DFT results

According to HSE06, Cs3SiSe3 [C2/m] has a calculated band gap of 3.2 eV.
At the r2SCANh level, RhLiS2 [P3m1] shows a calculated band gap of 2.0 eV.
According to HSE06, Ag15CrCs48Te16 [I4mm] has a calculated band gap of 1.0 eV.
According to r2SCAN+rVV10, Ga3Se4 [P-3m1] has a calculated band gap of 1.1 eV.
According to r2SCAN+rVV10, MoAl2GaTe6 [C2] has a calculated band gap of 0.2 eV.
At the GW (G0W0@HSE06) level, MoRb4S5 [P2_1] (start: HSE06) shows a calculated band gap of 1.9 eV.
At the r2SCAN+rVV10 level, Al2GeSiTe6 [R3] shows a calculated band gap of 1.5 eV.
At the r2SCANh level, TaLaNaCsO5 [P4/nmm] shows a calculated band gap of 5.1 eV.
At the r2SCAN level, Sn2GeSi [C2/c] (remark: without spin-orbit coupling) shows a calculated band gap of 0.0 eV.
At the r2SCAN level, Ga3O4 [Pnnm] shows a calculated band gap of 2.9 eV.
According to HSE06, Ca2Fe2TaN5 [P21] has a calculated band gap of 2.4 eV.
At the HSE06 level, Mn2Zn4Ba2As2Te5 [P-3m1] shows a calculated band gap of 0.0 eV.
According to r2SCAN, ZnRu2Ba2Sb4 [P-4m2] has a calculated band gap of 0.0 eV.
According to HSE06, Cd3Mg2Ge5P10 [I-4] has a calculated band gap of 2.1 eV.
At the HSE06 level, GaBiO3 [Pmc2_1] shows a calculated band gap of 3.6 eV.
At the HSE06 level, MnInO3 [R3m] shows a calculated band gap of 2.3 eV.
According to r2SCAN+rVV10, ZrSe4 [P21] has a calculated band gap of 0.3 eV.
According to r2SCAN, NaCa6Mn7Te14 [R-3] has a calculated band gap of 0.0 eV.
According to HSE06, BiAgCs2 [Cmcm] has a calculated band gap of 1.5 eV.
At the HSE06 level, NH4Mo2F13 [C2] shows a calculated band gap of 5.0 eV.
According to HSE06, CuBS2 [C222] has a calculated band gap of 2.7 eV. As measured, CuBS2 (I-42d) has a band gap of 3.61 eV (powder, UV-Vis diffuse reflectance).
At the HSE06 level, Be10MgC4N2 [R-3m] shows a calculated band gap of 2.4 eV.
At the r2SCAN+rVV10 level, Al2BeGe2As4 [P1] shows a calculated band gap of 0.8 eV.
At the HSE06 level, MnNH·NH3 [P2_1/c] shows a calculated band gap of 2.8 eV.